Computed values

rev-vdW-DF2 gives K2Ca(CO3)2 [R-3m] a K0 of 52 GPa. As measured, K2Ca(CO3)2 (R-3m) has a bulk modulus of 46.9 GPa (single crystal, 295 K, single-crystal and powder synchrotron XRD in a diamond anvil cell).

r²SCAN+rVV10 gives CaTiSiO5 [C2/c] a K0 of 140 GPa. In the lab, it shows a bulk modulus of 131.4 GPa (titanite structure, A2/a, isothermal, high-pressure phase, fit to data above 3.6 GPa, K' fixed at 4, high-pressure X-ray diffraction).

vdW-DF-cx predicts that hcp Mg has a K0 of 35 GPa. Measurements on Mg (P63/mmc) find a bulk modulus of 35.6 GPa (isothermal).

r²SCAN+rVV10, Reuss's bound at 300 K gives AlSb [F-43m] a K0 of 56 GPa. Experimentally, AlSb (F-43m) has a bulk modulus of 56 GPa.

vdW-DF3-opt2, Reuss's bound, as under hydrostatic pressure gives Na2Mg(CO3)2 [R-3] a K0 of 71 GPa. As measured, it has a bulk modulus of 71.1 GPa (single crystal, synchrotron single-crystal XRD in a diamond-anvil cell to 13.7 GPa).

r²SCAN+rVV10 predicts that wurtzite CdSe has a K0 of 54 GPa. In the lab, it shows a bulk modulus of 53.2 GPa (ultrasonics).

PBE0, Reuss's bound, as under hydrostatic pressure gives Bi2MnTe4 [R-3m] a K0 of 12 GPa.

MS2 gives tetragonal CsPb2Br5 a K0 of 15 GPa. When it is measured, the bulk modulus is 11.5 GPa (tetragonal layered, high-pressure diffraction).

DFT (PBEsol) predicts that AlB2-type CrB2 [P6/mmm] has a K0 of 276 GPa. Experimentally, it has a bulk modulus of 230 GPa (powder, high-pressure X-ray diffraction).

vdW-DF2 gives Cs2AgBiBr6 double perovskite a K0 of 21 GPa. When it is measured, the bulk modulus is 27.3 GPa.

optB88-vdW predicts that PrRu4P12 [Im-3] has a K0 of 157 GPa. As measured, PrRu4P12 (Im-3) has a bulk modulus of 207 GPa (filled skutterudite).

PBE0 gives rocksalt CaSe a K0 of 50 GPa. When it is measured, the bulk modulus is 51 GPa (equation of state).

DFT-LDA predicts that C14 Laves phase TiCr2 has a K0 of 228 GPa. In the lab, TiCr2 (P63/mmc) shows a bulk modulus of 159 GPa (C14).

BEEF-vdW gives hexagonal CdS a K0 of 50 GPa. In experiments on it, the bulk modulus is 59 GPa (hexagonal, polycrystal, 293 K).

PBE0 predicts that Nb2CAs MAX phase has a K0 of 231 GPa. As measured, it has a bulk modulus of 224 GPa (295 K, synchrotron X-ray diffraction in a diamond anvil cell to 41 GPa).

RPBE predicts that rhombohedral V2O3 has a K0 of 191 GPa. Experiment gives it a bulk modulus of 165.79 GPa (α-Al2O3 type (trigonal), single crystal, 273 K, isothermal, Hill average, ultrasonic pulse).

DFT (PBEsol) gives rocksalt SmTe (4f electrons treated as valence) a K0 of 42 GPa. Measurements on it find a bulk modulus of 40 GPa (cubic).

RPA predicts that HgIn2Te4 [I-42m] (on the r2SCAN+rVV10 structure) has a K0 of 31 GPa. In experiments on HgIn2Te4 (I-42m), the bulk modulus is 29.9 GPa (defect stannite, single crystal, 77 K, ultrasonic).

PBE+D3 gives chalcopyrite ZnGeP2 [I-42d] a K0 of 82 GPa. When it is measured, the bulk modulus is 79 GPa (energy-dispersive x-ray diffraction in a diamond anvil cell).

RPBE predicts that DyVO4 [I4_1/amd] has a K0 of 115 GPa. Measurements on it find a bulk modulus of 140 GPa (from the elastic constants).

LAK predicts that GdB6 [Pm-3m] has a K0 of 179 GPa. Experiment gives it a bulk modulus of 190 GPa (single crystal, 298 K, X-ray compression).

DFT (PBE) gives rocksalt LaS a K0 of 81 GPa. Experimentally, LaS (Fm-3m) has a bulk modulus of 89 GPa.

r²SCANh predicts that γ′-Ni3Al [Pm-3m] has a K0 of 200 GPa. In the lab, it shows a bulk modulus of 174.3 GPa (γ').

rev-vdW-DF2, Reuss's bound, as under hydrostatic pressure predicts that Li2B4O7 [I4_1cd] has a K0 of 36 GPa.